{"formula": "Na6TeSeH2", "sg": "Fm-3m, cubic", "xc": "DFT-PBEsol", "mean clamped-ion dielectric constant": 4.568, "static refractive index n(0) averaged over directions": 2.137, "optical anisotropy Δn (n_e − n_o)": 0.000}
{"formula": "Hg2CdPbSe4", "sg": "I-42m, tetragonal", "xc": "DFT-PBEsol", "remark": "doubtful", "mean clamped-ion dielectric constant": 9.525, "static refractive index n(0) averaged over directions": 3.086}
{"formula": "Mg2InSbO6", "sg": "R3", "xc": "DFT-PBEsol", "mean clamped-ion dielectric constant": 4.138, "static refractive index n(0) averaged over directions": 2.034}
{"formula": "Sn3HfS8", "sg": "R-3m, rhombohedral", "xc": "DFT-PBEsol", "remark": "doubtful", "mean clamped-ion dielectric constant": 8.473, "static refractive index n(0) averaged over directions": 2.911}
{"formula": "In3Sc4N7", "sg": "R3, rhombohedral", "xc": "DFT-PBEsol", "mean clamped-ion dielectric constant": 9.397, "static refractive index n(0) averaged over directions": 3.065}
{"formula": "TlBeSbCl6", "sg": "P3, trigonal", "xc": "EV93", "mean clamped-ion dielectric constant": 3.262, "static refractive index n(0) averaged over directions": 1.806, "optical anisotropy Δn (n_e − n_o)": -0.108}
{"formula": "SnCs2Cl4Br2", "sg": "I4/mmm, tetragonal", "xc": "N12", "mean clamped-ion dielectric constant": 2.769, "static refractive index n(0) averaged over directions": 1.664}
{"formula": "Mo2CaSrO8", "sg": "I-4, tetragonal", "xc": "DFT-PBEsol", "mean clamped-ion dielectric constant": 3.905, "static refractive index n(0) averaged over directions": 1.976, "optical anisotropy Δn (n_e − n_o)": 0.010}
{"formula": "K2SBr3Cl3", "sg": "Fmm2, orthorhombic", "xc": "DFT-PBEsol", "mean clamped-ion dielectric constant": 4.569, "static refractive index n(0) averaged over directions": 2.138}
{"formula": "NbTaScYO8", "sg": "P2, monoclinic", "xc": "DFT-PBEsol", "mean clamped-ion dielectric constant": 5.068, "static refractive index n(0) averaged over directions": 2.251}
{"formula": "TaBaSbO6", "sg": "P312, trigonal", "xc": "DFT-PBEsol", "mean clamped-ion dielectric constant": 3.848, "static refractive index n(0) averaged over directions": 1.962, "optical anisotropy Δn (n_e − n_o)": -0.251}
{"formula": "BiAlSr2O6", "sg": "I4/m, tetragonal", "xc": "EV93", "remark": "doubtful", "mean clamped-ion dielectric constant": 4.541, "static refractive index n(0) averaged over directions": 2.131}
{"formula": "GaAcF6", "sg": "R-3m, rhombohedral", "xc": "GAM", "mean clamped-ion dielectric constant": 2.521, "static refractive index n(0) averaged over directions": 1.588, "optical anisotropy Δn (n_e − n_o)": 0.027}
{"formula": "TaScO4", "sg": "Cmmm, orthorhombic", "xc": "DFT-PBEsol", "mean clamped-ion dielectric constant": 5.353, "static refractive index n(0) averaged over directions": 2.314}
{"formula": "Pb2SrTeSe2", "sg": "Imm2, orthorhombic", "xc": "DFT-PBEsol", "remark": "doubtful", "mean clamped-ion dielectric constant": 14.40, "static refractive index n(0) averaged over directions": 3.795}
{"formula": "Na2KCs3P3H3", "sg": "R3, rhombohedral", "xc": "DFT-PBEsol", "remark": "doubtful", "mean clamped-ion dielectric constant": 4.822, "static refractive index n(0) averaged over directions": 2.196}
{"formula": "Hg2NaKBr6", "sg": "R-3, rhombohedral", "xc": "EV93", "mean clamped-ion dielectric constant": 3.228, "static refractive index n(0) averaged over directions": 1.797, "optical anisotropy Δn (n_e − n_o)": -0.231}
{"formula": "spinel Mg2GeO4", "xc": "GAM", "mean clamped-ion dielectric constant": 3.227, "static refractive index n(0) averaged over directions": 1.796, "optical anisotropy Δn (n_e − n_o)": 0.000, "lab value": "refractive index 1.768 (spinel, at 589 nm)"}
{"formula": "BaSr2TeS2", "sg": "Cc", "xc": "DFT-PBEsol", "mean clamped-ion dielectric constant": 5.427, "static refractive index n(0) averaged over directions": 2.330}
{"formula": "Al4Si2SeS", "sg": "I-4, tetragonal", "xc": "DFT-PBEsol", "mean clamped-ion dielectric constant": 10.46, "static refractive index n(0) averaged over directions": 3.234}
{"formula": "Na2TaNbO6", "sg": "R3", "xc": "DFT-PBEsol", "mean clamped-ion dielectric constant": 5.320, "static refractive index n(0) averaged over directions": 2.306, "optical anisotropy Δn (n_e − n_o)": -0.028}
{"formula": "MgTa2O6", "sg": "C2/m", "xc": "DFT-PBEsol", "mean clamped-ion dielectric constant": 4.185, "static refractive index n(0) averaged over directions": 2.046, "lab value": "MgTa2O6 (P42/mnm): refractive index 2.18 (along c, direct focusing in a polarizing microscope)"}
{"formula": "ThCs2I6", "sg": "P-3m1, trigonal", "xc": "SOGGA", "mean clamped-ion dielectric constant": 3.584, "static refractive index n(0) averaged over directions": 1.893, "optical anisotropy Δn (n_e − n_o)": -0.049}
{"formula": "CdLi2SiTe4", "sg": "I-42m, tetragonal", "xc": "DFT-PBEsol", "remark": "doubtful", "mean clamped-ion dielectric constant": 7.488, "static refractive index n(0) averaged over directions": 2.736}